Computed values

Formula & Symmetry & experimental value & Method & Average volume per atom [Å³/atom] \\
\hline
AlGa$_3$Nb$_2$Sb$_4$Sc$_2$ & Cm, No. 8 & - & GGA-PBEsol & 19.4 \\
Ge$_2$Si$_9$Sn & Cm, No. 8 & - & PET-OMat-S (machine-learned potential) & 22.0 \\
Si$_2$Zr & Cmcm, No. 63 & volume = 16.79 Å³/atom (diffraction) & PET-OMAD-S (machine-learned potential) & 16.3 \\
Ge$_2$HfN$_8$Si$_2$Sn & Pm, No. 6 & - & GGA-PBE & 13.3 \\
Ti3Pt3GeSi2 & P-62m & - & GGA-PBE & 15.5 \\
AlRhTh & P$\bar{6}$2m, No. 189 & - & r²SCAN & 20.5 \\
Pb2TeSe & P4/mmm & - & MACE-MPA-0 (machine-learned potential) & 33.0 \\
AsGaInSb & Pm, No. 6 & - & PET-MAD-S 1.6 (machine-learned potential) & 28.7 \\
AlAs$_2$Ga$_4$InP$_4$ & Cm, No. 8 & - & PET-MAD-S 1.6 (machine-learned potential) & 21.9 \\
Hf2Pt5NiSi8 & Pm & - & GGA-PBEsol & 15.5 \\
As$_3$Ga$_2$In$_2$P & Pm, No. 6 & - & PBE+D3 & 25.5 \\
Al4In2P2As3Sb & Cm & - & GGA-PBEsol & 24.6 \\
ilmenite CdSnO3 & R-3 & - & GGA-PBEsol & 13.1 \\
MgCdSi2As4 & I-4 & - & GGA-PBEsol & 23.5 \\
Li4SO & P4/mmm & - & MS2 & 11.6 \\
Cd$_3$Mg$_3$S$_4$Se$_2$ & P3m1, No. 156 & - & LDA & 24.6 \\
Ba$_2$H$_6$Pt & Cmce, No. 64 & - & AM05 & 14.1 \\
GeSc$_2$Se$_2$Te$_2$ & Imm2, No. 44 & - & PET-OMAD-S (machine-learned potential) & 25.4 \\
ZrTiN2 & P4/mmm & - & GGA-PBE & 11.0 \\
Ti2TaNiPd2Ge3 & Amm2 & - & GGA-PBEsol & 14.8 \\
3R-MoSe2 & R3m & - & PET-OMat-S+D3(BJ) (machine-learned potential) & 19.7 \\
CdIr$_4$ & R$\bar{3}$m, No. 166 & - & r²SCAN & 15.1 \\
InC & P63/mmc & - & PET-MAD-S 1.6 (machine-learned potential) & 16.0 \\
Al$_3$GePd$_3$Pt & R3, No. 146 & - & MACE-MPA-0 (machine-learned potential) & 14.8 \\